Formula  Symmetry  System  measured  Theory  Average volume per atom [A^3/atom]
hcp V  P63/mmc  -  V (Im-3m): volume = 13.72 Å³/atom (diffraction)  AM05  13.3
In5P3Bi2  I-4m2, No. 119  -  -  r2SCAN meta-GGA  30.4
Ga2NSb  P3m1, No. 156  -  -  MACE-MPA-0 (machine-learned potential)  19.0
Co2Pd  P-3m1, No. 164  -  -  DFT (PBE)  12.6
Sc3In2N5  C2/m, No. 12  under uniaxial strain of +1% in the [001] direction  -  MACE-MPA-0 (machine-learned potential)  12.1
RuPdNi2Si4  Pm  +2.25% uniaxial strain along [010]  -  PET-OMAD-S (machine-learned potential)  13.0
NaCl-type mercury(II) oxide  -  -  HgO (Imm2): volume = 16.13 Å³/atom (diffraction)  revPBE+D3(BJ)  14.7
lithium metaborate  P2_1/c, No. 14  -  volume = 9.26 Å³/atom (diffraction)  r2SCAN meta-GGA  9.1
AlAgCu2  P-3m1, No. 164  -  -  PET-OMat-S (machine-learned potential)  14.3
TaNb4C5  C2/m, No. 12  under uniaxial strain of +1.5% in the [010] direction  -  DFT (PBEsol)  11.1
CsTiF3  Pm-3m, No. 221  -  -  DFT (PBE)  16.7
Mg7S4Se3  R3m, No. 160  -  -  optB88-vdW  24.9
HfZr  P-6m2, No. 187  biaxial ε∥ = -1.5%, (0001) plane  -  PET-OMAD-S (machine-learned potential)  21.7
rock-salt lanthanum phosphide  Fm-3m, No. 225  -  volume = 27.18 Å³/atom (diffraction)  revPBE  28.3
MoCrN  P4/nmm, No. 129  -  -  DFT (PBE)  10.7
BeCl2  Fm-3m  -  BeCl2 (Ibam): volume = 22.58 Å³/atom (diffraction)  PET-OMAD-S+D3(BJ) (machine-learned potential)  16.7
Na6CTe  P-6m2, No. 187  -  -  PET-OMat-S (machine-learned potential)  26.0
WMoO4  P-6m2, No. 187  biaxial ε∥ = -3%, (0001) plane  -  PBE+D3(BJ)  10.9
IrNi3Si4  Cc, No. 9  under uniaxial strain of +0.8% in the [001] direction  -  PET-OMat-S (machine-learned potential)  12.8
Ba3ZrSn2O9  P4/mmm, No. 123  -  -  DFT (PBE)  14.8
LaScAl2O6  Fm-3m  -  -  DFT (PBEsol)  10.1
MgZnO2  P3m1, No. 156  under uniaxial strain of -1% in the [0001] direction  -  PET-OMat-S (machine-learned potential)  12.3
CdAc4HgGe2  R-3m, No. 166  -  -  PET-OMat-S (machine-learned potential)  31.5
RuCo3Si8  C2/m, No. 12  at 4.5 GPa  -  MACE-MPA-0 (machine-learned potential)  13.2